DFT results

- YMn2Ge2C [P4/mmm], spins alternating (001) planes: PBE volume 14 Å³ per atom
- ordered Cd₀.₂Zn₀.₈Se [I-4m2, no. 119], -2% isotropic strain within the (100) plane: r2SCAN calculated smallest direct gap 1.631 eV [expt.: Cd0.2Zn0.8Se (alloy, zincblende, F-43m): band gap 2.37 eV (film, 300 K, spectroscopic ellipsometry)]
- ordered Ga₀.₈Al₀.₂P [I-4m2, no. 119]: AM05 calculated smallest direct gap 1.547 eV
- Sn₂VSc [Pmn2₁, no. 31], spin-paired calculation: PBE (remark: doubtful: it includes the strain energy of another functional's geometry) energy relative to the ferromagnetic start 131.9 meV per V atom
- In₅AlSbAs₅ [Pm, no. 6]: PBE calculated band gap 0.0 eV
- W2Te3S, sheet, +3% biaxial strain in its plane: HSE06 calculated smallest direct gap 1.450 eV
- ordered W₀.₅Mo₀.₅Se₁.₅Te₀.₅ [P3m1, no. 156], biaxially strained by +1.6% in the (0001) plane, cell otherwise fixed: rev-vdW-DF2 lowest optical phonon at the zone centre (negative if imaginary) 23.28 cm⁻¹
- WReS3Se [P3m1]: r2SCAN+D3(BJ)-ATM (remark: doubtful: it includes the strain energy of another functional's geometry) energy of formation -0.6 eV per atom
- Co2GeSi [P21]: PBE0 (remark: doubtful: the step to a band edge, which was taken from another method's bands, may not hold here) calculated smallest direct gap 0.783 eV
- CdLa₂S₄ [Fd-3m, no. 227]: MACE-MPA-0 (machine-learned potential) energy of formation -1.7 eV per atom
- MnCr₂P₃ [P-3m1, no. 164]: PBE (remark: doubtful: it includes the strain energy of another functional's geometry) energy of formation -0.5 eV per atom
- GaB5N6 [P-62m], -2.4% biaxial strain in the (11-20) plane: r2SCAN+D3(BJ) strain normal to the (11-20) plane 0.762 %
- Sr2HfZrO6 [P4/mmm], at 10 GPa: GW (G₀W₀@PBE) calculated band gap 5.3 eV
- LaO [R3m], on the lattice of GdO: PBE mean distance to the nearest neighbour 2.327 Å, mean distance from the La site to its 4 nearest neighbours 2.331 Å
- FeCoB [Ima2, no. 46]: MACE-MPA-0 (machine-learned potential) lowest optical phonon at the zone centre (negative if imaginary) 149.1 cm⁻¹
- ordered AgTa₀.₅Nb₀.₅O₃ [R3, no. 146]: PBE lattice constant a 5.570 Å, lattice constant c 13.97 Å, density 7.769 g/cm³, mean distance to the nearest neighbour 2.030 Å
- Fe₄Sr₄O₁₁ [Cmmm, no. 65]: PBEsol density of states within about 0.4 eV of the Fermi level 0.386 states/eV per atom, spin polarisation near the Fermi level -31.74 %, largest spin moment on one atom 2.789 μB [expt.: ordered moment 3.55 μB (orthorhombic oxygen-vacancy-ordered perovskite, powder, for Fe, neutron diffraction)]
- FeRuTi₂O₆ [R3, no. 146]: PW91 calculated smallest direct gap 0.625 eV
- Sn2Hg3Se4Te [I4mm]: PET-MAD-S 1.6 (machine-learned potential) lowest optical phonon at the zone centre (negative if imaginary) 19.53 cm⁻¹
- t-zirconium oxide, uniaxially strained by +1% along [110], zero transverse strain: PBE lowest optical phonon at the zone centre (negative if imaginary) 56.34 cm⁻¹
- ordered Sc₀.₅In₀.₅N [P4/mmm, no. 123]: WC energy of formation -1.1 eV per atom
- P₄O₄SeTe [C2/m, no. 12]: PBE+D3(BJ) (remark: doubtful: the gap is so narrow that the bands may be crossed or inverted) calculated band gap 0.1 eV
- ordered Sn₀.₂Ge₀.₈S₀.₂Te₀.₈ [R3m, no. 160]: rev-vdW-DF2 volume 27 Å³ per atom
- sodium ferrite (NaFeO₂) [C2/m, no. 12]: MACE-MPA-0 (machine-learned potential) (remark: doubtful) volume 11 Å³ per atom [expt.: NaFeO2 (Pna21): volume 13.60 Å³/atom (diffraction)]
- ordered Sc₀.₂₅In₀.₂₅Al₀.₅N [I-4, no. 82], ε_[001] = +2.4%, uniaxial: PBE calculated smallest direct gap 2.856 eV
- Al₃NiCo [R3m, no. 160], -1% isotropic strain within the (0001) plane: PET-OMat-S (machine-learned potential) volume 13 Å³ per atom
- rock salt gallium mononitride: PBE+D3 (remark: without LO-TO splitting) top optical phonon 236 cm⁻¹ [expt.: GaN (F-43m): highest zone-centre phonon 552 cm⁻¹]
- CdBe₃O₄ [Pm, no. 6]: PBE (remark: doubtful: it includes the strain energy of another functional's geometry) energy of formation -2.1 eV per atom
- tantalum(V) oxide (Ta₂O₅) [Cmmm, no. 65], ε_[001] = +4.5%, uniaxial: PBE longest distance from Ta to its first shell of neighbours 2.219 Å, mean transverse strain -0.265 %
- In₃NP₂ [P3m1, no. 156]: PET-MAD-S 1.6 (machine-learned potential) elastic constant C44 28.97 GPa, Poisson's ratio (Hill average) 0.312, Vickers hardness (empirical estimate) 5.150 GPa, longitudinal speed of sound in a polycrystal 4.871 km/s, transverse speed of sound in a polycrystal 2.544 km/s, elastic Debye temperature 302.0 K
- Ca2AsBr [P-6m2]: optB88-vdW hole mass (harmonic mean over directions) 0.844 m_e, shear modulus (Hill average) 10.28 GPa, Young's modulus (Hill average) 27.96 GPa, Poisson's ratio (Hill average) 0.359
- orthorhombic tridymite (SiO2) [C2221], +4.5% uniaxial strain along [010]: r2SCAN+D3(BJ) (remark: without LO-TO splitting) top optical phonon 1257 cm⁻¹ [expt.: unstrained SiO2 (rutile (stishovite), P42/mnm): highest zone-centre phonon 967 cm⁻¹ (Raman scattering)]